Formula, Symmetry, Case, experiment, Functional, Calculated bandgap [eV]
Ta2MoO8, Cmm2, -, -, DFT (PBEsol), 1.26
IrSbP, P2_1/c, "+1.6% biaxial strain in the (001) plane, other dimensions held", -, DD-RSH-CAM, 1.19
V3WCN2, Imm2, +2.4% biaxial strain in the (010) plane, -, MS1, 0.00
Sc2W, I4/mmm, on the lattice of U2W, -, rMS-RPBEl, 0.00
V2MoS8, Cmm2, -, -, HSE06+D3(BJ), 0.00
N (nitrogen), Cmcm, -, "N2 (Pa-3): optical gap 8.5 eV (film, 6 K, VUV absorption)", GW (G0W0@HSE06), 14.22
MgCd2Cl6, C2/m, -, -, hybrid DFT (HSE06), 5.21
Pt3Se4Te2, Cm, at 6 GPa, -, DFT (LDA), 0.00
LaMnPtGe2, I-4m2, -2% biaxial strain in the (001) plane, -, mBEEF, 0.00
Ti2PtPdGa2, P-6m2, -, -, hybrid DFT (HSE06), 0.00
CrPt7, I4/mmm, +3% uniaxial strain along [001], -, WC, 0.00
Ga4Al3Sb4As3, Imm2, -, -, HSE12, 1.41